First-principles data

Compound  Space group  System  Functional  Volume [Å³ per atom]  lab value
Sn3Si3C2Ge4  Pmm2  -1% biaxial strain in the (100) plane  DFT (PBEsol)  20  -
Al3P2Sb  P3m1  -  DFT (PBEsol)  23  -
KLaTiNbO6  F-43m  at p = 2.5 GPa  DFT (PBEsol)  12  -
Hf5Nb2N7  C2/m  -  PET-OMAD-S (machine-learned potential)  11  -
ZnSn3O4  P4mm  -  MACE-MPA-0+D3(BJ) (machine-learned potential)  17  -
InAlCO  P3m1  (0001) biaxial strain, ε = +1.2%  PET-OMAD-S (machine-learned potential)  14  -
silica (SiO2)  Pna2_1  +0.8% strain applied along the [001] axis  MACE-MPA-0 (machine-learned potential)  16  unstrained SiO2 (P3121): volume 12.58 Å³/atom (diffraction)
TaNb2CN2  Imm2  (001) biaxial strain, ε = +1.5%  MACE-MPA-0 (machine-learned potential)  11  -